With DFT-r2SCAN, we obtain for O₅Tl₄W (space group No. 7) a formation energy of -1.39 eV per atom. With DFT-r2SCAN, we obtain for Ga₆Ho₂Os (space group No. 225) a volume of 18.2 Å³ per atom. Calculations on Au3Sn (space group Pmmn) with DFT-r2SCAN yield a shear modulus of 8 GPa and a Young's modulus of 24 GPa. Calculations on B₂Be₂O₃ (space group No. 141) with DFT-r2SCAN yield a volume of 6.9 Å³ per atom. Calculations on AsMnNi (space group No. 189) with DFT-r2SCAN yield a volume of 13.7 Å³ per atom. With DFT-r2SCAN, we obtain for Be₂C₂W (space group No. 164) a volume of 8.1 Å³ per atom. With r²SCAN+U+rVV10, we obtain for Br₂Cl₂TiV (space group No. 10) a volume of 24.5 Å³ per atom. With DFT-r2SCAN, we obtain for ZrIrSb (space group F-43m) a density of 10.61 g/cm³, an energy above competing phases of -350 meV/atom and a cohesive energy of 6.21 eV/atom. With DFT-r2SCAN, we obtain for HgNa₂S₄Sn (space group No. 82) a volume of 27.0 Å³ per atom. In the lab, BaCu2Se2 (Pnma) shows a band gap of 1.8 eV (powder, 295 K, diffuse reflectance). Calculations on BaCu₂Se₂ (space group No. 139) with DFT-HSE06 yield a calculated band gap of 1.22 eV. With DFT-r2SCAN, we obtain for B2 ScCd (space group Pm-3m) a volume of 21.8 Å³ per atom. Calculations on Br₂Pt₂S (space group No. 119) with HSE06+D3 yield a formation energy of 0.16 eV per atom.